Calculated properties

According to r2SCAN, ytterbium tantalate [I4₁/amd] has an elastic stiffness constant C13 of 93.74 GPa, an elastic stiffness constant C33 of 274.4 GPa, an elastic stiffness constant C44 of 12.83 GPa and a VRH Poisson's ratio of 0.395.
According to rev-vdW-DF2, Sn₂ZrS₆ [P3̄1m] has an elastic stiffness constant C13 of 11.54 GPa, an elastic stiffness constant C33 of 28.69 GPa, an elastic stiffness constant C44 of 8.05 GPa and a VRH Poisson's ratio of 0.264.
At the PBEsol level, dititanium carbide [P3̄m1] shows an elastic stiffness constant C13 of 48.93 GPa, an elastic stiffness constant C33 of 261.5 GPa, an elastic stiffness constant C44 of 25.40 GPa and a VRH Poisson's ratio of 0.301.
According to PBEsol, CoYC [P4₂/mmc] has an elastic stiffness constant C13 of 87.73 GPa, an elastic stiffness constant C33 of 200.0 GPa, an elastic stiffness constant C44 of 46.69 GPa, a maximum spin magnetic moment on a single atom of 0.297 μ_B, a VRH Poisson's ratio of 0.316 and a speed of sound (longitudinal, polycrystalline) of 6.235 km s⁻¹.
According to N12, MgLi2SiS4 [I-42m] has an elastic stiffness constant C13 of 35.81 GPa, an elastic stiffness constant C33 of 59.51 GPa, an elastic stiffness constant C44 of 25.40 GPa, a VRH Poisson's ratio of 0.307, a speed of sound (longitudinal, polycrystalline) of 6.069 km s⁻¹ and a polycrystalline shear wave velocity of 3.203 km s⁻¹.
According to r2SCAN, CrRh2 [I4/mmm] has an elastic stiffness constant C13 of 190.1 GPa, an elastic stiffness constant C33 of 435.9 GPa, an elastic stiffness constant C44 of 164.8 GPa, a VRH Poisson's ratio of 0.280, a speed of sound (longitudinal, polycrystalline) of 6.497 km s⁻¹ and a polycrystalline shear wave velocity of 3.594 km s⁻¹.
According to HISS, ZnAt₂ [I4̄2d] has an elastic stiffness constant C13 of 7.89 GPa, an elastic stiffness constant C33 of 16.94 GPa, an elastic stiffness constant C44 of 9.72 GPa, a VRH Poisson's ratio of 0.200, a speed of sound (longitudinal, polycrystalline) of 1.504 km s⁻¹ and a polycrystalline shear wave velocity of 0.921 km s⁻¹.
At the PBEsol level, ZnRh₂Nb [I4/mmm] shows an elastic stiffness constant C13 of 207.3 GPa, an elastic stiffness constant C33 of 312.1 GPa, an elastic stiffness constant C44 of 108.1 GPa, a VRH Poisson's ratio of 0.340, a speed of sound (longitudinal, polycrystalline) of 5.706 km s⁻¹ and a polycrystalline shear wave velocity of 2.807 km s⁻¹.
According to LDA, SnZn₂Rh₄Fe [P4/mmm] has an elastic stiffness constant C13 of 181.8 GPa, an elastic stiffness constant C33 of 313.5 GPa, an elastic stiffness constant C44 of 118.8 GPa, a maximum spin magnetic moment on a single atom of 3.177 μ_B, an E_MCA (positive: easy axis, negative: easy plane) of -0.085 meV per atom and a MAE per unit volume (positive for easy-axis anisotropy) of -1.014 MJ/m³.
At the LDA level, HfZrIr2Co2In2 [P-4m2] shows an elastic stiffness constant C13 of 190.0 GPa, an elastic stiffness constant C33 of 236.7 GPa, an elastic stiffness constant C44 of 99.39 GPa, a maximum spin magnetic moment on a single atom of 0.782 μ_B, an E_MCA (positive: easy axis, negative: easy plane) of -0.019 meV per atom and a MAE per unit volume (positive for easy-axis anisotropy) of -0.198 MJ/m³.
According to PBEsol, Bi₂Cu₃K₂Rb [R3̄m] has an elastic stiffness constant C13 of 12.99 GPa, an elastic stiffness constant C33 of 35.47 GPa, an elastic stiffness constant C44 of 15.10 GPa, a VRH Poisson's ratio of 0.267, a speed of sound (longitudinal, polycrystalline) of 2.525 km s⁻¹ and a polycrystalline shear wave velocity of 1.424 km s⁻¹.
At the BLYP level, RbCdCl2Br [P4/mmm] shows an elastic stiffness constant C13 of 15.04 GPa, an elastic stiffness constant C33 of 43.53 GPa, an elastic stiffness constant C44 of 8.88 GPa, a VRH Poisson's ratio of 0.306, a speed of sound (longitudinal, polycrystalline) of 3.427 km s⁻¹ and a polycrystalline shear wave velocity of 1.813 km s⁻¹.
At the r2SCAN level, AlFe₂Si [P4/mmm] shows an elastic stiffness constant C13 of 147.3 GPa, an elastic stiffness constant C33 of 390.3 GPa, an elastic stiffness constant C44 of 166.8 GPa, a VRH Poisson's ratio of 0.238, a speed of sound (longitudinal, polycrystalline) of 8.183 km s⁻¹ and a polycrystalline shear wave velocity of 4.798 km s⁻¹.
According to LDA, SbGaO₂S [P4mm] has an elastic stiffness constant C13 of 63.80 GPa, an elastic stiffness constant C33 of 140.6 GPa, an elastic stiffness constant C44 of 20.31 GPa and a VRH Poisson's ratio of 0.337.
According to r2SCAN, UPSe [P4/nmm] has an elastic stiffness constant C13 of 58.11 GPa, an elastic stiffness constant C33 of 120.1 GPa, an elastic stiffness constant C44 of 47.23 GPa, a maximum spin magnetic moment on a single atom of 2.280 μ_B, a VRH Poisson's ratio of 0.253 and a speed of sound (longitudinal, polycrystalline) of 4.170 km s⁻¹. Measurements on it find an ordered moment of 1.35 μB (for U, 4 K, neutron powder diffraction).
At the SG4 level, Mg3Cd2HgSe6 [P3m1] shows an elastic stiffness constant C13 of 36.57 GPa, an elastic stiffness constant C33 of 72.00 GPa, an elastic stiffness constant C44 of 12.11 GPa, a VRH Poisson's ratio of 0.374, a speed of sound (longitudinal, polycrystalline) of 3.694 km s⁻¹ and a polycrystalline shear wave velocity of 1.659 km s⁻¹.
According to r2SCAN, TaCr₃Cu₂S₈ [R3̄m] (remark: not the ground state) has an elastic stiffness constant C13 of 64.65 GPa, an elastic stiffness constant C33 of 155.3 GPa, an elastic stiffness constant C44 of 44.30 GPa, a maximum spin magnetic moment on a single atom of 2.873 μ_B, a VRH Poisson's ratio of 0.302 and a speed of sound (longitudinal, polycrystalline) of 5.689 km s⁻¹.
At the r2SCAN level, LuIn2 [P6/mmm] shows an elastic stiffness constant C13 of 45.63 GPa, an elastic stiffness constant C33 of 109.1 GPa, an elastic stiffness constant C44 of 49.11 GPa, a VRH Poisson's ratio of 0.314, a speed of sound (longitudinal, polycrystalline) of 3.393 km s⁻¹ and a polycrystalline shear wave velocity of 1.767 km s⁻¹.
According to PBEsol, Mg3Hg2STe4 [R3m] has an elastic stiffness constant C13 of 27.00 GPa, an elastic stiffness constant C33 of 64.40 GPa, an elastic stiffness constant C44 of 10.45 GPa, a VRH Poisson's ratio of 0.355, a speed of sound (longitudinal, polycrystalline) of 3.277 km s⁻¹ and a polycrystalline shear wave velocity of 1.555 km s⁻¹.
At the r2SCAN level, Ga₂CuV [P4/mmm] shows an elastic stiffness constant C13 of 103.2 GPa, an elastic stiffness constant C33 of 243.0 GPa, an elastic stiffness constant C44 of 84.64 GPa, a VRH Poisson's ratio of 0.267, a speed of sound (longitudinal, polycrystalline) of 5.740 km s⁻¹ and a polycrystalline shear wave velocity of 3.238 km s⁻¹.
According to r2SCAN, CoLaSiP [P4/nmm] has an elastic stiffness constant C13 of 56.12 GPa, an elastic stiffness constant C33 of 152.6 GPa, an elastic stiffness constant C44 of 39.16 GPa, a maximum spin magnetic moment on a single atom of 0.670 μ_B, a VRH Poisson's ratio of 0.264 and a speed of sound (longitudinal, polycrystalline) of 5.483 km s⁻¹.
At the PBEsol level, ZnHf [P4/nmm] shows an elastic stiffness constant C13 of 92.34 GPa, an elastic stiffness constant C33 of 163.3 GPa, an elastic stiffness constant C44 of 78.04 GPa, a VRH Poisson's ratio of 0.286, a speed of sound (longitudinal, polycrystalline) of 4.033 km s⁻¹ and a polycrystalline shear wave velocity of 2.209 km s⁻¹.
At the PBEsol level, Zn₄S₂SeTe [P3m1] shows an elastic stiffness constant C13 of 39.21 GPa, an elastic stiffness constant C33 of 127.8 GPa, an elastic stiffness constant C44 of 23.28 GPa, a VRH Poisson's ratio of 0.311, a speed of sound (longitudinal, polycrystalline) of 4.570 km s⁻¹ and a polycrystalline shear wave velocity of 2.393 km s⁻¹.
At the PBEsol level, SnCaTeO₆ [P312] shows an elastic stiffness constant C13 of 54.82 GPa, an elastic stiffness constant C33 of 106.5 GPa, an elastic stiffness constant C44 of 43.49 GPa, a VRH Poisson's ratio of 0.286, a speed of sound (longitudinal, polycrystalline) of 5.705 km s⁻¹ and a polycrystalline shear wave velocity of 3.123 km s⁻¹.
According to vdW-DF-cx, InPd₂Zr [P4/mmm] has an elastic stiffness constant C13 of 106.5 GPa, an elastic stiffness constant C33 of 173.8 GPa, an elastic stiffness constant C44 of 38.92 GPa, a VRH Poisson's ratio of 0.373, a speed of sound (longitudinal, polycrystalline) of 4.331 km s⁻¹ and a polycrystalline shear wave velocity of 1.950 km s⁻¹.
At the PBEsol level, lanthanum lutetium oxide [P3m1] shows an elastic stiffness constant C13 of 90.54 GPa, an elastic stiffness constant C33 of 156.1 GPa, an elastic stiffness constant C44 of 70.97 GPa, a VRH Poisson's ratio of 0.390, a speed of sound (longitudinal, polycrystalline) of 4.609 km s⁻¹ and a polycrystalline shear wave velocity of 1.956 km s⁻¹.
According to PBEsol, Mn₂SeTe [P3m1] (remark: not the ground state) has an elastic stiffness constant C13 of 33.36 GPa, an elastic stiffness constant C33 of 64.51 GPa, an elastic stiffness constant C44 of 9.75 GPa, a maximum spin magnetic moment on a single atom of 4.388 μ_B, a VRH Poisson's ratio of 0.382 and a speed of sound (longitudinal, polycrystalline) of 3.410 km s⁻¹.
At the HSE06 level, Au₂Mn [I4/mmm] shows an elastic stiffness constant C13 of 102.1 GPa, an elastic stiffness constant C33 of 177.2 GPa, an elastic stiffness constant C44 of 55.34 GPa, a maximum spin magnetic moment on a single atom of 4.440 μ_B and a VRH Poisson's ratio of 0.396. In the lab, it shows an ordered moment of 3.5 μB (for Mn).
At the PBEsol level, BaMgSbH [P4/nmm] shows an elastic stiffness constant C13 of 25.38 GPa, an elastic stiffness constant C33 of 33.27 GPa, an elastic stiffness constant C44 of 33.09 GPa, a VRH Poisson's ratio of 0.217, a speed of sound (longitudinal, polycrystalline) of 3.713 km s⁻¹ and a polycrystalline shear wave velocity of 2.233 km s⁻¹.
According to r2SCAN, IrYF6 [R-3] (remark: doubtful: it relaxed to a cell whose proportions differ from the given one's by over 8%) has an elastic stiffness constant C13 of 23.05 GPa, an elastic stiffness constant C33 of 59.39 GPa, an elastic stiffness constant C44 of 31.96 GPa, a VRH Poisson's ratio of 0.199, a speed of sound (longitudinal, polycrystalline) of 2.752 km s⁻¹ and a polycrystalline shear wave velocity of 1.688 km s⁻¹.
According to r2SCAN+D3(BJ), BiSbSeTe₂ [R3m] has an elastic stiffness constant C13 of 19.21 GPa, an elastic stiffness constant C33 of 34.70 GPa, an elastic stiffness constant C44 of 20.08 GPa and a VRH Poisson's ratio of 0.238.
At the r2SCAN level, Sr2CoAl [R3m] (on the lattice of Sr2PdAl) shows an elastic stiffness constant C13 of 5.62 GPa, an elastic stiffness constant C33 of 20.58 GPa, an elastic stiffness constant C44 of 4.72 GPa, a VRH Poisson's ratio of 0.297, a speed of sound (longitudinal, polycrystalline) of 2.872 km s⁻¹ and a polycrystalline shear wave velocity of 1.542 km s⁻¹.